DFT results

[r²SCAN] ordered Mg0.5Zn0.5Se0.5Te0.5 (Cc, #9): hole effective mass (harmonic mean over directions) = 0.437 mₑ, highest zone-center phonon frequency of the computed cell = 287.9 cm^-1, excess enthalpy over a mechanical mixture of I-42d Zn2SeTe and I-42d Mg2SeTe = 11.84 meV atom⁻¹
[SevenNet-l3i5+D3(BJ) (machine-learned potential)] Sr2HgO3 (I4/mmm): incompressibility = 89 GPa
[HSE] ordered CuBS1.5Se0.5 (C2, #5), ε_biax = +2% in the (001) plane, all other strains zero: computed smallest valence-to-conduction band gap at the same k-point = 2.674 eV
[rev-vdW-DF2] Pt2IrAg (Pmmm, #47): atomic volume = 15.5 Å^3/atom
[mBEEF] CsLi2F3 (I4/mmm): computed bandgap energy = 8.52 eV
[LDA] HfSnSe2Te2 (C2/m, #12): computed bandgap energy = 0.00 eV
[PET-OMat-S (machine-learned potential)] PdPt2Sb2 (R-3m, #166): elastic stiffness constant C44 = 35.45 GPa, ν_H = 0.405, polycrystalline longitudinal elastic wave velocity v_l = 3.490 km/s, polycrystalline transverse sound velocity = 1.397 km/s, Debye temperature derived from elastic moduli = 172.3 K
[LDA] Bi3FeO (Pm-3m, #221) (remark: not the ground state): lowest zone-center optical phonon frequency (negative if imaginary) = -110.7 cm^-1
[GGA-PBEsol] VAuGa2 (P4/mmm): near-Fermi-level density of states (DOS, window half-width ≈ 0.2 eV) = 0.427 states/eV per atom, mean Fermi velocity ⟨v_F⟩ = 3.923 10⁵ m/s, elastic stiffness constant C11 = 282.9 GPa, elastic stiffness constant C12 = 58.43 GPa, elastic stiffness constant C13 = 108.2 GPa, elastic stiffness constant C33 = 191.0 GPa
[r²SCAN] ordered Sc0.5In0.25Ga0.25N (Amm2, #38): computed bandgap energy = 1.89 eV
[r²SCAN] Pb3ZnSTe3 (Amm2, #38): lowest zone-center optical phonon frequency (negative if imaginary) = 26.81 cm^-1
[GGA-PBEsol] Mn4HgSTe4 (R3m, #160) (remark: not the ground state): atomic volume = 28.9 Å^3/atom
[PET-MAD-S 1.6 (machine-learned potential)] MgCdPb2P4 (I-4): isotropic shear modulus μ (Hill approximation) = 22.69 GPa, VRH-averaged elastic modulus E = 59.98 GPa, elastic stiffness constant C11 = 73.72 GPa, elastic stiffness constant C12 = 47.38 GPa, elastic stiffness constant C13 = 46.87 GPa, elastic stiffness constant C33 = 74.63 GPa
[LDA] hexagonal close-packed ruthenium metal, uniaxially strained by +3% along [0001], zero transverse strain: computed bandgap energy = 0.00 eV; vs experimental value: unstrained Ru (P63/mmc): band gap = 0 eV (a metal, no gap)
[r²SCAN] α-tungsten diphosphide, +1.5% uniaxial strain parallel to [100]: atomic volume = 14.8 Å^3/atom; vs experimental value: unstrained WP2 (C2/m): volume = 14.60 Å³/atom (diffraction)
[rVV10] In2S2Se (R-3m, #166): incompressibility = 42 GPa